AgCuInGaSe4 in I-4 by r²SCAN+rVV10 -> density 5.72 g/cm³, energy above competing phases 5 meV/atom, cohesive energy 3.49 eV/atom
ordered Sr0.5Ca1.5CdO3 in C2/m by DFT-HSE06 -> theoretical band gap 3.76 eV
Zr5As3O in P6_3/mcm by DFT-r2SCAN -> shear modulus 70 GPa, Young's modulus 183 GPa
ZnAl2Te4 in I-4 by DFT-r2SCAN -> energy of formation -0.58 eV per atom
Ti4Ge7TcF32 in P1 by r²SCAN+U+rVV10 -> energy of formation -2.79 eV per atom
PbY3Bi4Te12(0001) slab in R3m by RPBE -> adsorption energy of CO by RPBE -0.01 eV, adsorption energy of COOH by RPBE 0.01 eV, adsorption energy of CO less that of COOH by RPBE -0.02 eV
PaFe in Cmcm, no spin by r²SCAN+rVV10 -> bulk modulus 151 GPa
BaAl5Si2 in P4/mmm by DFT-PBEsol -> energy of formation -0.10 eV per atom
Ca6Lu4CoNi15GaSi3 in P-1 by DFT-r2SCAN (remark: the magnetic order is undecided) -> largest atomic moment 1.11 μB, magnetisation 0.02 T, size of the spin polarisation at Fermi level 3 %, lead of parallel spins over the best other order 1 meV per magnetic atom
Hf6TiN8 in P-1 by DFT-r2SCAN -> density 11.41 g/cm³, energy above competing phases 19 meV/atom, cohesive energy 7.30 eV/atom, states at Fermi level 0.19 per eV per atom
Ca2ThBrF5 in R-3m, neutral missing Th atom, Th-rich by r²SCAN+rVV10 -> defect formation energy -0.03 eV
LiInHfZrS6(001) slab in C2/c by r²SCAN+rVV10 -> ionization potential 6.26 eV
ordered Mg0.5Cd0.5BeS2 in Pc by DFT-HSE06 -> theoretical band gap 4.21 eV
ZnO2 in Pa-3 by r²SCAN for the defects, against the other code's G0W0 band edges -> p-type doping limit above G0W0's valence-band top -0.11 eV
rock-salt MgO, Cu at an interstitial site by the study of a defect (r²SCAN, against HSE06's band edges, with one trapped carrier's self-interaction removed) -> defect's formation energy in mid-gap, under the growth that favours it 6.99 eV, mid-gap cost of interstitial Cu from its element 6.99 eV
PtWO4 in P-1 by r²SCAN+U -> volume 12.9 Å³ per atom
Ca2FeTaO6(110) slab in P2_1/c by r²SCAN+U -> surface energy 1.38 J/m²
ordered Sn0.25Ge0.25Si0.5As in C2/m by r²SCAN+rVV10 -> density 4.63 g/cm³, energy above competing phases 67 meV/atom, cohesive energy 3.70 eV/atom
Mg2GeS4 in Pnma by DFT-r2SCAN -> net moment 0.00 μB per atom
Cs3NbTe4 in Pnma by DFT-HSE06 -> theoretical band gap 2.13 eV
KYPt4 in R-3m by DFT-PBEsol -> surface energy of the lowest termination of the easiest face 0.45 J/m², work function of the lowest termination of the easiest face 1.55 eV
MnB in Cmcm by DFT-r2SCAN -> largest atomic moment 2.16 μB, magnetisation 1.46 T, size of the spin polarisation at Fermi level 8 %, lead of parallel spins over the best other order 5 meV per magnetic atom [measured: saturation moment per atom = 0.77 μB (10 K, vibrating-sample magnetometry)]
K2Ag3Au7 in Imm2 by DFT-r2SCAN -> bulk modulus 84 GPa
YNiP2 in I-4m2 by DFT-r2SCAN -> density 5.25 g/cm³, energy above competing phases 35 meV/atom, cohesive energy 5.04 eV/atom, states at Fermi level 0.31 per eV per atom
AsO2 in P21 by r²SCAN+rVV10 -> net moment 0.00 μB per atom
Rb2C14Te3 in P1 by r²SCAN+rVV10 -> volume 20.1 Å³ per atom
Sr3As2O6 in R-3m by DFT-r2SCAN -> density 4.84 g/cm³, energy above competing phases 0 meV/atom, cohesive energy 5.00 eV/atom
Ta4C3N(100) slab in Pm-3m by DFT-r2SCAN -> surface energy 1.57 J/m²
Re6C3N in P-6m2 by DFT-r2SCAN -> net moment 0.00 μB per atom
Th2SiTe2 in P-3m1 by r²SCAN+D4 -> shear modulus 12 GPa, Young's modulus 31 GPa
TlNbF6 in R-3 by r²SCAN+rVV10 -> energy of formation -3.12 eV per atom
Lu5Pd2Cu(112) slab in I4/mcm by DFT-r2SCAN -> work function 3.06 eV